Computed values

compound & space group & system & theory & result & experimental value \\
\hline
RbSbO$_{3}$ & R$\bar{3}$ & - & PBE0 & calculated energy band gap 5.26 eV & - \\
Ba$_{2}$Ge$_{5}$Si$_{3}$O$_{18}$ & P$\bar{6}$ & - & r2SCAN+U ΔSCF, scaled to measurement & estimated E$_{abs}$ (Ce³⁺, lowest 4f→5d) 3.63 eV & - \\
Zn4AsS2Br & I-4 & - & r²SCAN & density 4.55 g/cm^3; formation energy ΔE$_{cp}$ relative to the most competing phases 21 meV/atom; cohesive energy (E$_{coh}$) 2.72 eV/atom & - \\
Ni$_{3}$TeO$_{6}$ & Ia$\bar{3}$ & - & HSE & calculated energy band gap 3.02 eV & Ni3TeO6 (R3): band gap = 2.6 eV (single crystal, optical transmittance) \\
wurtzite MgTe & - & - & r2SCAN+rVV10 & electron effective mass for density of states calculations 0.19 m0; valence-band DOS effective mass 1.96 m0; smallest vertical gap to the next band up among states near the conduction band edge 0.33 eV; lightest principal electron mass 0.19 m0; m*$_{e}$ along the heaviest axis 0.21 m0; abs(E$_{c}$↑ − E$_{c}$↓) 0.00 eV & - \\
ZrTe2O8 & C2/m & - & r²SCAN & E$_{form}$ -1.61 eV/atom & - \\
Tc$_{2}$Mo$_{2}$C$_{3}$(20$\bar{2}$3) surface & P6$_{3}$/mmc & - & GGA-PBEsol & surface energy per unit area 3.48 J m-2 & - \\
NaSbS2 & R-3m & - & r2SCAN+rVV10 & density 3.87 g/cm^3; cohesive energy (E$_{coh}$) 3.27 eV/atom & NaSbS2 (β, NaCl type, high-temperature modification, Fm-3m): density = 3.6 g/cm³ (X-ray density) \\
CoSiN$_{2}$ & Pna2$_{1}$ & - & r2SCAN+rVV10 & K$_{0}$ 217 GPa & - \\
Sr2LaCu2ZnSi3 & Cmcm & - & DFT-LDA & K$_{0}$ 75 GPa & - \\
Nd2Ir2O7 & Imm2 & - & r²SCAN & K$_{0}$ 183 GPa & - \\
IrIn3 & Pnma & - & r²SCAN & elastic shear modulus 40 GPa; Young modulus 107 GPa & - \\
NaYMnO4 & Pbcm & - & a learned potential, on slabs that it relaxed and DFT didn't & ⟨γ⟩_Wulff (MLIP-relaxed slabs, not DFT-relaxed) 0.78 J m-2; fractional contribution of the dominant facet family to the Wulff surface area, using MLFF-relaxed rather than DFT-relaxed slabs 58 %; equilibrium morphology flatness from MLFF-optimised slabs without DFT re-optimisation 2.6; elongation of the Wulff polyhedron based on surface slabs relaxed by a machine-learned force field instead of DFT 1; sphericity of the equilibrium crystal shape from slabs relaxed with a machine-learning potential rather than DFT 0.77 & - \\
Al$_{13}$Ga$_{8}$Mg$_{2}$Sr$_{8}$Li$_{8}$SiN$_{31}$ & P1 & - & r²SCAN & K$_{0}$ 126 GPa & - \\
V$_{2}$Ni$_{6}$O$_{9}$ & P$\bar{3}$1m & - & PBE0 & volume 9.6 Å^3/atom & - \\
Ti$_{8}$Ag$_{2}$N$_{9}$ & P$\bar{3}$m1 & - & r²SCAN & density 5.98 g/cm^3; formation energy ΔE$_{cp}$ relative to the most competing phases 72 meV/atom; cohesive energy (E$_{coh}$) 6.15 eV/atom; Fermi-level density of states 0.27 per eV per atom & - \\
LiB6C & Amm2 & - & r²SCAN & E$_{form}$ -0.20 eV/atom & - \\
Li8Zn2As2Se3 & R-3m & (01-15) surface & r2SCAN+rVV10 & surface energy per unit area 0.46 J m-2 & - \\
Nb$_{3}$ScSi$_{4}$Se$_{4}$ & P4mm & - & r2SCAN+rVV10 & elastic shear modulus 47 GPa; Young modulus 114 GPa & - \\
In$_{2}$AuKSeS$_{3}$ & P3m1 & elements: Au and K & r2SCAN+rVV10 & minimum Au/K site-exchange energy 0.78 eV & - \\
BiLa$_{4}$As$_{3}$ & I4/mmm & - & r2SCAN+rVV10 & calculated energy band gap 0.00 eV & - \\
Sn$_{2}$Rb$_{2}$O$_{3}$ & R$\bar{3}$m & - & r²SCAN & density 4.63 g/cm^3; formation energy ΔE$_{cp}$ relative to the most competing phases -61 meV/atom; cohesive energy (E$_{coh}$) 3.91 eV/atom & - \\
Al$_{14}$Ca$_{11}$O$_{32}$(021) surface & C2 & - & r²SCAN & surface energy per unit area 1.21 J m-2 & - \\
VW3Hg & P4/nmm & - & r²SCAN & density 16.07 g/cm^3; formation energy ΔE$_{cp}$ relative to the most competing phases 155 meV/atom; cohesive energy (E$_{coh}$) 5.73 eV/atom; Fermi-level density of states 0.37 per eV per atom & - \\
Th$_{2}$LaSbTe$_{2}$ & P$\bar{3}$m1 & - & r2SCAN+rVV10 & E$_{form}$ -1.37 eV/atom & - \\
Ni6Cu3Ga2Si & Immm & (123) surface & r²SCAN & ΔE_C* (r2SCAN) 2.42 eV; CH$_{3}$ adsorption energy using the regularized-restored SCAN (r²SCAN) functional 0.34 eV; E$_{ads}$(C) − E$_{ads}$(CH$_{3}$) (r²SCAN) 2.07 eV & - \\
Pb2TeO6 & P312 & - & r2SCAN+rVV10 & K$_{0}$ 97 GPa & - \\
MgSiO$_{3}$(100) surface & P$\bar{1}$ & - & r²SCAN & surface energy per unit area 0.64 J m-2 & - \\
Al$_{7}$Os$_{5}$Sc & I4mm & - & r²SCAN & magnetization M 0.00 Bohr magnetons per atom & - \\
Al$_{5}$CO$_{4}$N & P3 & - & r²SCAN & calculated energy band gap 3.96 eV & - \\
LiSrBiMoO6 & P21 & - & r²SCAN & magnetization M 0.00 Bohr magnetons per atom & - \\
IrRu$_{2}$Re(001) surface & Cmcm & - & r²SCAN & work function φ 5.29 eV & - \\